1. BiAlIrO₆ (#149): r²SCAN average volume per atom 12 A^3/atom
2. SrPtSi₃ (#107): GGA-PBE average volume per atom 19 A^3/atom
3. SrHgO₂ (#194): GGA-PBE average volume per atom 21 A^3/atom; vs experimental value: SrHgO2 (P3221): volume = 20.14 Å³/atom (diffraction)
4. TcBr3 (Pmmn): r2SCAN+rVV10 average volume per atom 27 A^3/atom; vs experimental value: volume = 26.39 Å³/atom (149 K, diffraction)
5. V₂CrC₂ (#63): r²SCAN average volume per atom 9 A^3/atom
6. Mo₂Te₃S (#2): r2SCAN+D4 average volume per atom 25 A^3/atom
7. RbBeF₃ (#19): GGA-PBE average volume per atom 18 A^3/atom
8. HTT lanthanum cuprate: r2SCAN+rVV10 average volume per atom 13 A^3/atom; vs experimental value: La2CuO4 (Cmce): volume = 13.58 Å³/atom (diffraction)
9. RhSb (#194): GGA-PBE average volume per atom 20 A^3/atom; vs experimental value: RhSb (Pnma): volume = 18.23 Å³/atom (diffraction)
10. PrRuSi (#129): GGA-PBE average volume per atom 21 A^3/atom; vs experimental value: volume = 20.15 Å³/atom (diffraction)
11. U2ZrB4H2 (R-3m): GGA-PBE average volume per atom 10 A^3/atom
12. LiNiH2 (P4/mmm): r²SCAN average volume per atom 7 A^3/atom